DFT results

1. Nb1 Pd2 (Immm, orthorhombic), +3% uniaxial strain along [100]: DFT (PBEsol) calculated band gap 0.00 eV
2. Gd1 Mo1 O4 (I4$_{1}$/amd, tetragonal): r2SCAN+SOC calculated band gap 0.00 eV
3. UFeGa (P-62m): DFT (PBEsol) calculated band gap 0.00 eV
4. HfNi4S4 (I-42m), +1% biaxial strain in the (110) plane: DFT (PBEsol) calculated band gap 0.00 eV
5. Kr (Im$\bar{3}$m, cubic): DD-RSH-CAM calculated band gap 12.57 eV; vs experiment: Kr (solid, Fm-3m): band gap 11.61 eV
6. Cu (I4/mmm): optB88-vdW calculated band gap 0.00 eV; vs experiment: Cu (Fm-3m): band gap 0 eV (a metal, no gap)
7. Pt1 S6 Se2 Zr3 (R$\bar{3}$m, rhombohedral), +1.6% uniaxial strain along [0001]: r2SCAN50 calculated band gap 3.34 eV
8. Al1 Au1 Ta2 (I4/mmm, tetragonal): HSE12 calculated band gap 0.00 eV
9. n = 3 Ruddlesden–Popper Sr$_{4}$Ti$_{3}$O$_{10}$: M06-2X calculated band gap 6.78 eV; vs experiment: Sr4Ti3O10 (I4/mmm): band gap 3.39 eV (film, 49.3 nm, in the basal plane, ellipsometry and reflectivity)
10. Ba3Co (Cmmm): r2SCAN meta-GGA calculated band gap 0.00 eV
11. Ag8 Fe1 (I4/mmm, tetragonal): OFR2 calculated band gap 0.00 eV
12. Se1 Te2 (P6$_{3}$mc, hexagonal), started as Cmc21: B3LYP calculated band gap 1.26 eV
13. ordered NaGaSe$_{0.5}$Te$_{1.5}$ (Fmm2, orthorhombic): HSE06 hybrid DFT calculated band gap 1.14 eV
14. Co1 Fe1 Ta1 Ti1 (F$\bar{4}$3m, cubic), -3% biaxial strain in the (001) plane, other dimensions held: DFT-LDA calculated band gap 0.00 eV
15. cubic Mg$_{2}$Ge, +2% biaxial strain in the (111) plane, other dimensions held: DFT-LDA (remark: doubtful: the gap is so narrow that the bands may be crossed or inverted) calculated band gap 0.08 eV; vs experiment: unstrained Mg2Ge (antifluorite, Fm-3m): band gap 0.54 eV (298 K, indirect)
16. ordered TiW$_{0.5}$Mo$_{0.5}$Se$_{4}$ (Cm, monoclinic): r2SCAN+rVV10 calculated band gap 0.00 eV
17. Ag1 Cd2 Pt3 (P4/mmm, tetragonal), on the lattice of Pt3AgZn2: MS2 calculated band gap 0.00 eV
18. Ge1 Sb2 Zr6 (P$\bar{6}$2m, hexagonal), P-62m order with 50% unlike pairs: HSE06 hybrid DFT calculated band gap 0.00 eV
19. Mg1 Pb1 Se1 Te1 (P4mm, tetragonal): rSCAN calculated band gap 0.00 eV
20. Fe1 O6 Ru1 Sr1 (P$\bar{3}$1c, trigonal), -1.5% biaxial strain in the (0001) plane: HSE06 hybrid DFT calculated band gap 1.81 eV
21. Fe3 Ni5 (P4/mmm, tetragonal), on the lattice of Pt3Ni5: DFT (PBEsol) calculated band gap 0.00 eV
22. Al4 Au1 Gd1 Ge2 (R$\bar{3}$m, rhombohedral): DFT (PBEsol) calculated band gap 0.00 eV
23. In1 La2 Ni4 Si3 (P$\bar{4}$m2, tetragonal): HSE06 hybrid DFT calculated band gap 0.00 eV
24. C5 Nb2 Si2 Zr1 (P3m1, trigonal), P3m1 order with 30% unlike pairs: HSE06 hybrid DFT calculated band gap 0.00 eV
25. delafossite AgInO2 (R-3m), -2% biaxial strain in the (11-20) plane: HSE06 hybrid DFT calculated band gap 1.70 eV; vs experiment: AgInO2 (R-3m): optical gap 2.1 eV (from a Tauc plot, at an unstated temperature, by diffuse reflectance, on a powder)
26. Al4 C4 Si1 (P6$_{3}$mc, hexagonal), at 1.5 GPa: HSE06 hybrid DFT calculated band gap 1.96 eV; vs experiment: Al4 C4 Si1 (hexagonal wurtzite-type Al4 C4 Si1, P63mc) at ambient pressure: band gap 2.5 eV (phase modulated spectroscopic ellipsometry)
27. Tl2MnFCl3 (Immm): HISS (remark: not the ground state) calculated band gap 3.57 eV
28. Fe2 Mn3 Ni1 (P3m1, trigonal): HSE06 hybrid DFT calculated band gap 0.00 eV
29. C$_{6}$H$_{14}$Fe$_{2}$N$_{4}$O$_{4}$Te$_{2}$ (P$\bar{1}$, triclinic): HSE06+D3 calculated band gap 2.27 eV
30. Ca3 N6 W2 (I4/mmm, tetragonal), +2% biaxial strain in the (001) plane: HSE06 hybrid DFT calculated band gap 0.00 eV
31. ordered PtSe$_{0.125}$S$_{0.875}$ (P1, triclinic): HSE06 hybrid DFT calculated band gap 1.22 eV
32. C1 V3 (Cmcm, orthorhombic): BLYP calculated band gap 0.00 eV